DD-r2SCANH with spin-orbit coupling predicts that 3R-WS2 has a calculated E_gap of 1.5 eV. Measurements on WS2 (R3m) find an optical gap of 2.07 eV (3R).

HSE06 gives RbInMo2O8 (#164) a calculated E_gap of 5.8 eV.

HSE06 predicts that Ho6NpO12 (#148) (remark: 4f levels left out) has a calculated E_gap of 3.8 eV.

HSE06 predicts that In10Sn6S21 (#1) has a calculated E_gap of 1.3 eV.

HSE06 predicts that TiSn7O16 (#71) has a calculated E_gap of 3.5 eV.

r2SCAN+U gives Na3Fe3TiO8 (#10) a calculated E_gap of 2.2 eV.

an optimally tuned hybrid gives hexagonal Li2O2 (P63/mmc) a calculated E_gap of 6.9 eV. Experiment gives it an optical gap of 3.0 eV (powder, 295 K, UV/Vis diffuse reflectance).

HSE06 gives zincblende BeTe a calculated E_gap of 2.7 eV. In experiments on BeTe (F-43m), the band gap is 2.8 eV (zinc blende, 300 K, indirect, optical reflection).